crystal, space group, case, observed, method, remark, result
Nb4AlC3 MAX phase, -, -1.5% (11-20) biaxial strain, "unstrained Nb4AlC3 (MAX phase, P63/mmc): a = 3.12, c = 24.12 Å; unstrained Nb4AlC3 (P63/mmc): density 7.06 g/cm³ (theoretical density from lattice parameters)", r²SCAN, -, lattice constant a 3.114 Å; lattice constant c 23.89 Å; density 7.109 g/cm³; mean distance to the nearest neighbour 2.255 Å; shortest distance from Nb to its first shell of neighbours 2.142 Å; longest distance from Nb to its first shell of neighbours 2.248 Å
Ga5As3Sb2, "R3m, no. 160", at p = 6 GPa, -, GGA-PBE, -, change in volume -8.809 %
TaNb7N8, Fmm2, "-3% uniaxial strain along [001], other dimensions held", -, PET-MAD-S 1.6 (machine-learned potential), -, "energy relative to the unstrained cell 15.65 meV/atom; uniaxial stress, positive in tension -15.82 GPa"
rutile CoF2, -, -1.6% (001) biaxial strain, "unstrained CoF2 (P42/mnm): ordered moment 2.57 μB (for Co, at a low temperature)", r2SCAN+rVV10, -, "largest spin moment on one atom 2.596 μB; energy relative to the unstrained cell 2.894 meV/atom; mean in-plane stress, positive in tension -2.603 GPa"
Mn3CuZn4, "Cmmm, no. 65", -, -, DFT-LDA, -, net moment 0.95 μB per atom
MgCd4O5, "R3m, no. 160", -, -, DFT-LDA, -, elastic constant C44 14.34 GPa
Hf2Ti2S4TeSe3, -, "two-dimensional crystal, uniaxial Δa/a0 = +1.5%, with a the shortest lattice vector", -, HSE, doubtful, electron affinity 5.11 eV
Mg2Cd2Te3Se, "C2, no. 5", -1.5% biaxial (001) strain at constant perpendicular cell length, -, GGA-PBEsol, -, mean distance to the nearest neighbour 2.649 Å; shortest distance from Se to its first shell of neighbours 2.551 Å; longest distance from Se to its first shell of neighbours 2.645 Å
Ti2VMoN2, "Imm2, no. 44", +1% strain applied along the [010] axis, -, PET-OMat-S (machine-learned potential), -, "energy relative to the unstrained cell 0.990 meV/atom; uniaxial stress, positive in tension 2.544 GPa"
Ti3P2Se3, "P-62m, no. 189", -, -, r²SCAN, doubtful: it includes the strain energy of another functional's geometry, energy of formation -0.79 eV per atom
InAlO3, P63/mmc, -, -, PET-OMat-S (machine-learned potential), without LO-TO splitting, top optical phonon 743 cm⁻¹
CsLiTaNbO6, R3m, -, -, GGA-PBEsol, -, hole mass (harmonic mean over directions) 1.645 m_e